First-principles data

GaGeO₃ (P3̄1m) by r2SCAN => shear modulus 64 GPa, modulus of elasticity 165 GPa
K2TiO3 (Cmcm) by HSE06 => computed VBM–CBM gap 5.18 eV
Ge (I41/a) by r2SCAN => average volume per atom 20.8 Å^3/atom; vs lab value: Ge (Fd-3m): volume = 22.63 Å³/atom (diffraction)
magnesium aluminate (MgAl₂O₄) (I4̄), (211) slab by r2SCAN => specific surface energy 1.62 J/m2; vs lab value: MgAl2O4 (spinel, Fd-3m): mean surface energy = 1.8 J/m² (surface enthalpy, average over faces, derived indirectly, oxide melt solution calorimetry)
Sc3TiPd4Sb4 (P-43m) by r²SCAN+rVV10 => average volume per atom 20.7 Å^3/atom
MnCoAl₂ (I4/mmm), double counting: fixed, bands: r2scan, kelvin: 600 by r²SCAN+DMFT at 600 K with a fixed double counting, paramagnetic => DMFT-calculated electronic gap of the paramagnet 0.0 eV, largest dynamically screened local magnetic moment along a single axis in the paramagnetic phase (DMFT) 1.73 μ_B, highest DMFT-calculated instantaneous local moment along the quantization axis 2.33 μ_B
Nd₃Lu₃CrSbTe (P6̄) by PBEsol (remark: 4f moments left out) => max. atomic moment 1.95 μ_B, magnetisation μ0M 0.00 T, spin polarization ratio at the Fermi energy (absolute value) 0.00 %, energy change from FM to the most stable non-FM ordering -40 meV per magnetic atom
CuCoGeO₄ (Imma) by r²SCAN+U+rVV10 => density ρ 5.99 g/cm^3, signed distance to the hull of all other phases (positive above) 29 meV/atom
Sc₃Ru₄Zn₅(101̄1) surface (P3̄m1) by r2SCAN => specific surface energy 1.61 J/m2
TaNb₃N₄ (P6₃/mmc) by r2SCAN => bulk elastic modulus 341 GPa
Zr2SnO2 (I4/mmm), (102) surface by r2SCAN => specific surface energy 1.06 J/m2
CoFeIn₂Th₄As₂O₁₀ (P4̄m2) by r2SCAN => max. atomic moment 3.02 μ_B, magnetisation μ0M 0.00 T, energy change from FM to the most stable non-FM ordering -127.1 meV per magnetic atom